formula & symmetry & method & remark & energy of formation [eV per atom] & experiment \\
\hline
SrCa3Hf4Sb8 & R-3m & r2SCAN & - & -0.9 & - \\
cesium uranate & I4/mmm & HSE06 & - & -2.7 & formation enthalpy = -1928 kJ/mol (single crystal, 298.15 K, weighted average of three determinations, solution calorimetry) \\
TiAg$_2$Te$_3$ & Cmc2$_1$ & r²SCAN+rVV10 & doubtful: it includes the strain energy of another functional's geometry & -0.3 & - \\
hexagonal magnesium diboride & - & optB86b-vdW & doubtful: it includes the strain energy of another functional's geometry & -0.2 & formation enthalpy = -51.5 kJ/mol (calorimetry) \\
AuPdPt$_2$Mg$_4$ & R-3m & r²SCAN+SOC & doubtful: it includes the strain energy of another functional's geometry & -0.8 & - \\
Ga$_4$B$_2$N$_4$AsP & Cm & LDA & doubtful: it includes the strain energy of another functional's geometry & -0.7 & - \\
indium tantalate & C2 & r2SCAN & - & -2.6 & - \\
WNb$_2$TaTe$_8$ & Imm2 & rVV10 & - & -0.2 & - \\
Zr2Ag4Zn3 & Fmmm & r2SCAN & - & -0.2 & - \\
PtVTiSe$_6$ & Cm & rVV10 & - & -0.6 & - \\
Ce$_2$N$_2$Se & P-3m1 & PET-OMat-S+D3(BJ) (machine-learned potential) & - & -1.8 & - \\
NiPdCo$_2$ & P3m1 & PBEsol & - & 0.1 & - \\
BaSr3Sb2O & I4mm & BLYP+D3 & doubtful: it includes the strain energy of another functional's geometry & -1.9 & - \\
AlIr$_8$ & I4/mmm & PBEsol & - & -0.1 & - \\
ReMoTaSe$_6$ & Cm & BEEF-vdW & - & -0.6 & - \\
KGeF$_3$ & P2$_1$/m & LDA & doubtful: it includes the strain energy of another functional's geometry & -2.6 & - \\